First-principles data

According to r2SCAN, LaCuGe in P6$_{3}$/mmc has a cell volume per atom of 22.0 Å3/atom.

At the r2SCAN level, BaSc$_{3}$InN$_{2}$ in P4/nmm shows a cell volume per atom of 20.1 Å3/atom.

At the r2SCAN level, TaV$_{2}$C$_{2}$ in R$\bar{3}$m shows a cell volume per atom of 11.1 Å3/atom.

At the r2SCAN level, FeCo2B in Pnma shows a cell volume per atom of 9.5 Å3/atom.

At the r2SCAN level, HfGeO3 in R-3 shows a cell volume per atom of 16.3 Å3/atom.

According to r2SCAN, BaTi$_{28}$Tc$_{26}$Pd$_{4}$ in P4/mmm has a cell volume per atom of 15.6 Å3/atom.

As measured, TaTe4 (P4cc) has a volume of 28.89 Å³/atom (diffraction). At the r²SCAN+rVV10 level, TaTe$_{4}$ in P4/ncc shows a cell volume per atom of 29.6 Å3/atom.

According to r2SCAN, LiIrO$_{3}$ in C2/m has a cell volume per atom of 11.2 Å3/atom.

According to r2SCAN, MnTa$_{3}$O$_{6}$ in Immm has a cell volume per atom of 11.7 Å3/atom.

As measured, RbClO4 (Pnma) has a volume of 16.82 Å³/atom (diffraction). At the r²SCAN+rVV10 level, RbClO4 in P63mc shows a cell volume per atom of 19.0 Å3/atom.

According to r2SCAN, LiMg$_{2}$ZnInO$_{5}$ in P1 has a cell volume per atom of 12.2 Å3/atom.

At the r2SCAN level, Cu$_{9}$Mg$_{2}$GaSn$_{4}$Te$_{16}$ in P$\bar{4}$ shows a cell volume per atom of 29.2 Å3/atom.

According to PBEsol, Nb$_{2}$RuIrAu$_{2}$ in P2/m has a cell volume per atom of 16.0 Å3/atom.

At the r2SCAN level, Ti$_{2}$CdN in P$\bar{3}$m1 shows a cell volume per atom of 14.3 Å3/atom.

At the PBEsol level, Hf$_{2}$ZrTa$_{4}$N$_{8}$ in P2/m shows a cell volume per atom of 11.4 Å3/atom.

At the r2SCAN level, YZrRe$_{3}$Os in P6$_{3}$mc shows a cell volume per atom of 17.8 Å3/atom.